Calculated properties

Calculations on Al3GaSb2Bi2 (space group Fmm2) (under uniaxial strain of -2% in the [010] direction) with PBEsol yield a volume per atom of 30.1 A^3/atom.
With r²SCAN, we obtain for CdRh2In (space group Fm-3m) a volume per atom of 16.3 A^3/atom.
Calculations on Sc4Au3In (space group R-3m) (-2% biaxial strain parallel to (10-10)) with HSE06 yield a volume per atom of 19.8 A^3/atom.
With Stillinger-Weber (force field), we obtain for Zn4SSe2Te (space group Cm) a volume per atom of 23.5 A^3/atom.
With SCAN+rVV10, we obtain for La2InGe (space group P4/mmm) a volume per atom of 27.8 A^3/atom.
Calculations on SrMg2InZn (space group I4mm) with PET-OMAD-S (machine-learned potential) yield a volume per atom of 25.3 A^3/atom.
Calculations on MgSnS2 (space group R-3m) (at 2 GPa) with HISS yield a volume per atom of 20.5 A^3/atom.
Calculations on Sc3Ir2Ag (space group P4/mmm) with MS-PBEl yield a volume per atom of 17.8 A^3/atom.
Calculations on NaLaS2 (space group R-3m) with PBEsol yield a volume per atom of 24.8 A^3/atom.
Calculations on Mo2S2SeTe (space group Cm) (+1% biaxial strain in the (100) plane) with PET-OMAD-S+D3(BJ) (machine-learned potential) yield a volume per atom of 18.5 A^3/atom.
Calculations on InAsS (space group P21/m) with PBEsol yield a volume per atom of 21.3 A^3/atom.
Calculations on InFeCl6 (space group P-1) with HSE06 yield a volume per atom of 23.5 A^3/atom.
With PET-OMAD-S (machine-learned potential), we obtain for HgZn4S3Se2 (space group R3m) a volume per atom of 21.5 A^3/atom.
Calculations on Mg2Hg2Se3Te (space group R3m) (-2% biaxial strain in the (11-20) plane) with HSE06 yield a volume per atom of 28.9 A^3/atom.
With optPBE-vdW, we obtain for MgZn3STe3 (space group Amm2) a volume per atom of 28.6 A^3/atom.
With HSE06, we obtain for NbCuNi6 (space group Cmmm) a volume per atom of 11.4 A^3/atom.
Calculations on TaNbMo6 (space group P4/mmm) (+1% biaxial strain in the (100) plane) with PET-MAD-S 1.6 (machine-learned potential) yield a volume per atom of 16.4 A^3/atom.
With PET-OMat-S (machine-learned potential), we obtain for Sr2SnBi2 (space group Cmc21) a volume per atom of 37.5 A^3/atom.
With PET-MAD-S 1.6+D3(BJ) (machine-learned potential), we obtain for In3Ga2As2Sb3 (space group R3m) a volume per atom of 29.4 A^3/atom.
Calculations on Y2NBi (space group P4/nmm) with r2SCAN+SOC yield a volume per atom of 23.4 A^3/atom.
With PBEsol, we obtain for SrRh2Sb2 (space group P3221) a volume per atom of 23.9 A^3/atom.
With r²SCAN, we obtain for InTaO4 (space group C2/m) a volume per atom of 14.2 A^3/atom. Experimentally, InTaO4 (P2/c) has a volume of 11.98 Å³/atom (diffraction).
Calculations on Ba2Ag2SeTeF2 (space group P4mm) (-1.5% biaxial strain parallel to (100)) with r2SCAN+D3(BJ)-ATM yield a volume per atom of 23.0 A^3/atom.
Calculations on TiRuO3 (space group R-3) with HSE06 yield a volume per atom of 10.3 A^3/atom.
With PBEsol, we obtain for La4Y2O9 (space group P-3m1) a volume per atom of 15.1 A^3/atom.
Calculations on YRhSi (space group P4/nmm) with HSE03 yield a volume per atom of 18.7 A^3/atom.
Calculations on anti-NiAs-type NbN (at 5 GPa) with mBEEF yield a volume per atom of 10.3 A^3/atom. Experiment gives NbN (P63/mmc) at ambient pressure a volume of 10.55 Å³/atom (diffraction).
With PET-OMat-S (machine-learned potential), we obtain for bcc Ta (under uniaxial strain of +1.2% in the [111] direction) a volume per atom of 18.3 A^3/atom. Experimentally, unstrained Ta (Im-3m) has a volume of 18.06 Å³/atom (diffraction).
With PBEsol, we obtain for Mg2TiPb (space group C2/m) a volume per atom of 20.2 A^3/atom.
Calculations on HgZnSe2 (space group Cm) (at 2 GPa) with Stillinger-Weber (force field) yield a volume per atom of 24.5 A^3/atom.
With r²SCAN, we obtain for VWPt2 (space group Cmmm) a volume per atom of 14.7 A^3/atom.
Calculations on Ag2CrInO4 (space group C2/m) with r²SCAN (remark: not the ground state) yield a volume per atom of 13.3 A^3/atom.